Calculated properties

LiAlS2 (R3m) | GGA-PBEsol | electron effective mass 0.26 m0
Ag2TaNbO6 (R-3) | vdW-DF-cx | computed min. direct gap 1.559 eV
PbGe (No. 216) | GGA-PBE | compression modulus 36 GPa
CaMoS2Cl (No. 119), +3% uniaxial deformation along [100] | LDA | c-axis lattice parameter 15.47 Å | mass per unit volume 3.396 g/cm^3 | mean NN distance 2.439 Å | shortest S–X distance (X in the first shell) 2.257 Å | longest S bond length in the first coordination shell 2.274 Å | average transverse strain -0.868 %
SnGeS4 (P-3m1), on the lattice of SnGeSe4 | LDA | computed min. direct gap 0.561 eV
Ga2HfZrP4F2 (Imm2), at 2 GPa | GGA-PBEsol | lattice parameter a 3.776 Å | unit-cell edge length b 14.85 Å | c-axis lattice parameter 6.550 Å | mass per unit volume 5.163 g/cm^3 | mean NN distance 2.311 Å | shortest F–X distance (X in the first shell) 2.180 Å
Pr2LaMn5Ge (Imma) | GGA-PBE | lattice parameter a 7.372 Å | unit-cell edge length b 13.49 Å | c-axis lattice parameter 7.750 Å
SnGe (No. 51), applied [100]–[010] shear of +2.25% | PBE+D3 | softest optical mode frequency at q = 0 (negative if unstable) 48.16 cm^-1
HfRu3AlN3 (No. 187) | PET-OMAD-S (machine-learned potential) | softest optical mode frequency at q = 0 (negative if unstable) -74.75 cm^-1
CoNiSi2As2 (R3m), +2.4% shear strain between [1-100] and [11-20] | WC | density of states within about 0.2 eV of the Fermi energy 0.450 states/eV per atom
cubic perovskite lead metagermanate | r²SCAN | compression modulus 207 GPa [lab value: bulk modulus 196 GPa (powder, Birch-Murnaghan fit to diamond-anvil-cell P-V data)]
β-germanium(IV) nitride, (0001) in-plane biaxial strain of +2%, no out-of-plane cell relaxation | PET-OMat-S (machine-learned potential) | ΔE vs. the undeformed cell 12.80 meV/atom | average in-plane normal stress (+ tensile, − compressive) 7.743 GPa
Pd2Ni2GeSi3 (No. 6), (010) in-plane biaxial strain of -3.6%, no out-of-plane cell relaxation | r²SCAN | density of states within about 0.2 eV of the Fermi energy 0.235 states/eV per atom
Cd5ZnS5Se (No. 156), at a pressure of 1.5 GPa | Stillinger-Weber (force field) | volume 23.9 A^3/atom
MgAl2SiO6 (No. 187), at a pressure of 3 GPa | rigid-ion Morse (force field) | volume 9.4 A^3/atom
Al3As2Sb (P3m1) | LDA | computed E_g 0.82 eV
ScSnSe2I (No. 119) | LDA | electron effective mass 0.18 m0
Ti5NiBSi2 (No. 38), (001) in-plane biaxial strain of +2%, no out-of-plane cell relaxation | LDA | density of states within about 0.2 eV of the Fermi energy 0.973 states/eV per atom
SrGa2HfO6 (No. 44) | SevenNet-0 (machine-learned potential) | softest optical mode frequency at q = 0 (negative if unstable) -181.4 cm^-1
VNb2TaO8 (No. 65) | GGA-PBE | net magnetization 0.28 μB/atom
TiAl3O6 (R3), +1.5% biaxial strain in the (0001) plane | GGA-PBEsol | volume 9.3 A^3/atom
Hf5SiN8 (F-43m) | GGA-PBE (remark: without LO-TO splitting) | highest phonon wavenumber at q = 0 (without LO–TO splitting) 822 cm^-1
Sn2Mo2S3Te5 (No. 6) | r²SCAN | computed E_g 0.00 eV
BaHgPb (No. 12), biaxial ε_∥ = +4.5%, (001) plane | GGA-PBEsol | volume 34.0 A^3/atom